Ba2CoMoO6 in Fm-3m, external pressure of 4.5 GPa / PET-OMat-S (machine-learned potential) / volume per atom 13.2 Å^3/atom [expt.: Ba2CoMoO6 (Fm-3m) at ambient pressure: volume = 13.22 Å³/atom (diffraction)]
SiCN2H5BrCl2 in Pmm2, external pressure of 1.5 GPa / rev-vdW-DF2 / longest C bond length in the first coordination shell 1.091 angstrom / ΔV/V -6.131 %
BaCaZn2Ge2 in P-6m2 / MACE-MPA-0 (machine-learned potential) / formation energy from the elements -0.50 eV per atom
CGe3 in P-4m2 / DFT (PBEsol) / formation energy from the elements 0.49 eV per atom
Se4SnTi in P3m1, +0.75% axial strain in the [0001] direction / PBE+D3(BJ) / strain-induced change in total energy 0.102 meV atom⁻¹ / σ_uniaxial (tensile > 0) 0.253 GPa
H2NaO9Sb3 in P-1 / r2SCAN meta-GGA / volume per atom 13.0 Å^3/atom
GaIn2N4Sc in P3m1 / WC / conduction-band effective mass 0.14 m_e
cubic perovskite AlBiO3, external pressure of 5 GPa / HSE06+D3(BJ) / calculated minimum direct band gap 2.963 eV
Ba3SeTe2 in P3m1, P3m1 order with 31% unlike pairs / HSE06 hybrid DFT (remark: doubtful: it includes the strain energy of another functional's geometry) / ΔE relative to the P-6m2 ordered structure (38% unlike pairs) -6.475 meV atom⁻¹
1T-NbTe2 in P-3m1 / rev-vdW-DF2 / volume per atom 27.4 Å^3/atom [expt.: NbTe2 (C2/m): volume = 26.20 Å³/atom (diffraction)]
Ge6NiRu3 in P-4c2 / DFT (PBE) / maximum site-projected spin moment 0.000 μB
ordered Mg0.375Zn0.625O in Pm / HSE06@PBE / calculated band-gap energy 3.40 eV